Computed values

Crystal; Symmetry; Theory; Result; measured
TiCuY2O6; P2_1/m; r2SCAN+U; energy of formation -3.2 eV per atom; -
AsO2; Pnma; r2SCANh; energy of formation -1.2 eV per atom; As2O4 (phase not stated): formation enthalpy -189.7 kcal/mol (298 K)
CdAl4S7; C2; r2SCANh; energy of formation -1.2 eV per atom; -
CuSbSCl2; Cmcm; HSE06+D3; volume 20 Å³ per atom; -
SeOBr2; P-1; r2SCAN+D4; computed band gap 2.5 eV; -
2H-MoTe2; P6_3/mmc; r²SCAN; energy of formation -0.3 eV per atom; MoTe2 (P21/m): formation enthalpy -84 kJ/mol (powder, 298.15 K, quoted from O'Hare and Hope)
CdCs4P2; R-3m; r²SCAN; energy of formation -0.5 eV per atom; -
Ga2Ag3Mg; P-3m1; PBE; "shear modulus 15 GPa; Young's modulus 43 GPa"; -
PbTeO3; P41; a Pourbaix diagram (r2SCAN, with tabulated energies of ions and oxides); "largest share of its atoms other than O and H that dissolve or leave as gas from pH 5 to 9 and from 0.6 to 1 V 100 %; volume of the solids with oxygen that it turns into where it is least stable from pH 5 to 9 and from 0.6 to 1 V, over its own 0.9; largest driving force to decompose in water from pH 5 to 9 and from 0.6 to 1 V 0.10 eV per atom"; -
MnSrTeO6; P312; r2SCAN+rVV10; "largest atomic moment 2.49 μB; magnetisation 0.00 T; lead of parallel spins over the best other order -3 meV per magnetic atom"; -
Co2RbF6; P4_2/mmc; r2SCAN+U; "largest atomic moment 3.11 μB; magnetisation 0.09 T; lead of parallel spins over the best other order -104 meV per magnetic atom"; -
BiZnNa; P4/nmm; r2SCAN+rVV10; "density 6.51 g/cm³; energy above competing phases 12 meV/atom; cohesive energy 2.05 eV/atom; states at Fermi level 0.11 per eV per atom"; -